Computed values

## Ag2CuAl4 (R3m)
MACE-MPA-0 (machine-learned potential) results
ΔEf: -0.06 eV per atom

## Sn4GeS4Se6 (P3m1)
r2SCAN+D3(BJ) results
V/N: 24.2 Å^3/atom

## RhCo₃Ag₂ (Amm2)
r2SCAN+rVV10 results
remark: doubtful: it includes the strain energy of another functional's geometry
ΔEf: 0.32 eV per atom

## Sc₂Al (P6₃/mmc)
r2SCAN results
calculated electronic band gap: 0.00 eV

## TiP (Fm3̄m)
r2SCAN results
V/N: 15.5 Å^3/atom

## Cu₄Cd₂Ge₂SeSTe₆ (Cm)
PET-MAD-S 1.6+D3(BJ) (machine-learned potential) results
V/N: 26.2 Å^3/atom

## SrLaGa₈ (C2/m)
r2SCAN results
density of electronic states g(E) within roughly 0.2 eV on either side of the Fermi level: 0.262 states/eV per atom

## CaCl2-type SnO₂
PET-OMat-S (machine-learned potential) results
V/N: 12.6 Å^3/atom
lab value: SnO2 (P42/mnm): volume 11.97 Å³/atom (diffraction)

## BaCuGa₂ (Cmcm)
HSE06 results
bulk modulus: 47 GPa

## CoNi₃ (Pmmn)
EAM (force field) results
G_VRH: 72.15 GPa
Young's modulus (Voigt–Reuss–Hill average): 189.0 GPa
Poisson's ratio (Hill): 0.310
polycrystalline longitudinal sound velocity: 5.438 km s⁻¹
aggregate shear-wave velocity VS: 2.854 km s⁻¹
θD from the mean sound velocity: 427.1 K

## Pb₂CaB₆O₁₂ (R3̄)
HSE06+BSE results
EB of the lowest-lying direct exciton: 0.855 eV
BSE refractive index at 589 nm: 1.986

## MoCo₅ (Cmmm)
SevenNet-0 (machine-learned potential) results
V/N: 11.4 Å^3/atom

## Al₄ZrGeS₁₀ (Amm2), +0.5% (100) biaxial strain
MN12-SX results
calculated minimum vertical band gap: 1.416 eV

## Cd₂InSbO₆ (R3)
PBEsol results
frequency of the lowest Γ-point optical mode (negative values denote imaginary frequencies): 91.82 cm-1

## ordered Ta₂.₅Nb₂.₅Mn (Pmm2), ordered Pmm2 structure with 34% unlike-atom pairs
MACE-MPA-0 (machine-learned potential) results
ΔEf: -0.03 eV per atom

## CuVO3 (Im-3)
r2SCAN results
V/N: 9.4 Å^3/atom

## RuCo₂CuAl₄ (I4/mmm), biaxially strained by +1.5% in the (001) plane, cell otherwise fixed
PBEsol results
density of electronic states g(E) within roughly 0.2 eV on either side of the Fermi level: 0.437 states/eV per atom
strain energy Es: 6.676 meV per atom
average in-plane stress (σxx + σyy)/2 (tensile > 0): 5.696 GPa

## C₄H₆N₂S₂Ge (Pmmn)
HSE06+D3 results
calculated electronic band gap: 4.65 eV

## Ba₂ScBiN₆ (P4/mmm), +0.8% [110] uniaxial strain
CHGNet 0.3.0 (machine-learned potential) results
V/N: 16.6 Å^3/atom

## Au2HgSiS3Se (Cm)
r2SCANh results
calculated minimum vertical band gap: 1.268 eV
median photon energy of the optical transitions: 5.510 eV

## GeIBr₂ (C2/m)
rev-vdW-DF2 results
remark: doubtful
electron effective mass m*: 1.05 m_0

## ZrCo5 (F-43m)
PBEsol results
ΔEf: -0.15 eV per atom

## α-PbO2-type GeO₂, -1% (010) biaxial strain
HSE06 results
d_max from Ge to its first coordination shell: 1.937 angstrom
strain perpendicular to the (010) plane: 0.806 %

## Ag₄Cd₂SiGeS₈ (Pm), -1% (001) biaxial strain
SevenNet-0 (machine-learned potential) results
strain energy Es: 0.771 meV per atom
average in-plane stress (σxx + σyy)/2 (tensile > 0): -0.518 GPa